First-principles data

Task: estimate the Boltzmann equation in r²SCAN+rVV10 result for CdGaSbTe [R3m, No. 160] (temperature: 300, grain: 50).
Answer: r2SCAN BTE lattice thermal conductivity at 300 K, averaged over x, y and z 6.83 W/mK, 300 K lattice thermal conductivity (LTC) in the lowest-κ direction from r2SCAN Boltzmann transport calculations 5.79 W/mK, highest-to-lowest directional ratio of lattice thermal conductivity κl at 300 K obtained by solving the BTE with r2SCAN force constants 1.27, mean relative phonon linewidth at 300 K (BTE, r2SCAN) 1.28 %, wave-like tunneling fraction of the lattice thermal conductivity at 300 K from the Boltzmann transport equation with r2SCAN 0.72 % and average lattice thermal conductivity at 300 K for a grain size of 50 nm (BTE, r2SCAN) 3.12 W/mK

Q: What does r²SCAN+rVV10 give for the (001) surface of VS3 [P21/m, No. 11]?
A: The ionization potential is 5.21 eV.

When CaAs3 (P-1) is measured, the volume is 22.86 Å³/atom (diffraction).
Q: What does DFT (r2SCAN) give for CaAs3 [P-1, No. 2]?
A: The average volume per atom is 23.4 Å^3/atom.

Q: What does DFT (r2SCAN) give for Fe3CoGa [Cm, No. 8]?
A: The average volume per atom is 12.0 Å^3/atom.

Task: estimate the hybrid DFT (HSE06) result for CdInSbTe [Pca21, No. 29].
Answer: theoretical smallest valence-to-conduction band separation at the same k-point 0.99 eV

Q: What does DFT (r2SCAN) give for Cu4Se5S [Pmmn]?
A: The K0 is 72 GPa.

Q: What does r²SCAN with the gap of G0W0 from r²SCAN, with independent particles give for K2Mg2Si2O7 [P-31m] (gap: G0W0)?
A: The max. principal optical refractive index extrapolated to zero photon energy is 1.60 and the single-oscillator energy E0 is 15.8 eV.

Q: What does DFT (r2SCAN) give for Cd3Te2Se [Cc, No. 9] (temperature: 600, carriers: holes, doping: 19)?
A: The μh (AMSET, 600 K, second-best axis) is 14 cm²/(V s), the polar optical phonon (POP) fraction of intrinsic hole scattering at 600 K is 93 %, the hole POP scattering rate at 600 K (undoped crystal) is 144.9 per ps, the AMSET carrier mobility at a p-type doping level of 10¹⁹ cm⁻³ and T = 600 K is 14 cm²/(V s), the AMSET electrical conductivity at 600 K for a hole concentration of 10¹⁹ cm⁻³ is 22 S/cm and the peak thermoelectric power factor (PF) for holes along the most favorable axis calculated with AMSET at 600 K is 10.1 μW/(cm K²).

Q: What does r²SCAN+rVV10 give for the (210) surface of ThP2S6 [P42/m]?
A: The surface formation energy is 0.44 J/m^2.

Q: What does DFT (r2SCAN) give for the (11-1) surface of Al(NO3)3·6H2O [C2/c, No. 15]?
A: The surface formation energy is 0.20 J/m^2.

Q: What does DFT (r2SCAN) give for Zr3CuC [Cmcm]?
A: The shear modulus G is 68 GPa and the elastic modulus (E) is 176 GPa.

Q: What does DFT (r2SCAN) give for V2B [I4/mcm]?
A: The formation energy from the elements is -0.61 eV atom⁻¹.